| compound | space group | case | functional | remark | highest optical phonon frequency at Γ [cm^-1] | experimental value |
|---|---|---|---|---|---|---|
| MnInNO | Pmc21 | - | GGA-PBEsol | not the ground state; without LO-TO splitting | 503 | - |
| RhCuTe4 | P2/m, no. 10 | -0.8% axial strain in the [100] direction | GGA-PBEsol | without LO-TO splitting | 212 | - |
| Zr2RuN3 | P-3m1 | - | GGA-PBEsol | without LO-TO splitting | 589 | - |
| La2Cd4Zn2GaSn | C222, no. 21 | - | GGA-PBEsol | without LO-TO splitting | 202 | - |
| Mn5S4Se | Cm, no. 8 | - | GGA-PBEsol | not the ground state; without LO-TO splitting | 305 | - |
| nickel dioxide (NiO2) | P6_3mc, no. 186 | (0001) biaxial strain, ε = -0.75% | vdW-DF-cx | doubtful: it relaxed to a cell whose proportions differ from the given one's by over 8%; without LO-TO splitting | 666 | - |
| CuBiTiS4 | Imma, no. 74 | - | r²SCAN | without LO-TO splitting | 340 | - |
| InAsS | P21/m | +2.4% uniaxial strain along [100] | r²SCAN | without LO-TO splitting | 296 | - |
| GeSb2Te4 | R3m | +1% biaxial strain in the (0001) plane | r2SCAN+rVV10 | without LO-TO splitting | 182 | GeSb2Te4 (alloy, R-3m): highest zone-centre phonon = 172.5 cm⁻¹ (film, Raman scattering at 633 nm) |
| CeCoGe3 | I4mm, no. 107 | +1% axial strain in the [100] direction | r²SCAN | without LO-TO splitting | 303 | - |
| Cu2Al3 | P-3m1, no. 164 | uniaxial ε_[11-20] = +2%, ε⊥ = 0 | EAM (force field) | without LO-TO splitting | 387 | - |
| hcp calcium | P6_3/mmc, no. 194 | - | GGA-PBEsol | without LO-TO splitting | 153 | - |
| Cs3Rb2LiSb2 | R-3m, no. 166 | - | GGA-PBEsol | without LO-TO splitting | 448 | - |
| HfPt2Se5Te | P3m1, no. 156 | (0001) biaxial strain, ε = -2.4% | r2SCAN+D3(BJ) | without LO-TO splitting | 237 | - |
| Cd4HgSe2Te3 | Imm2, no. 44 | - | r²SCAN | without LO-TO splitting | 173 | - |
| Be2GeTiP4 | I-4, no. 82 | - | GGA-PBEsol | without LO-TO splitting | 553 | - |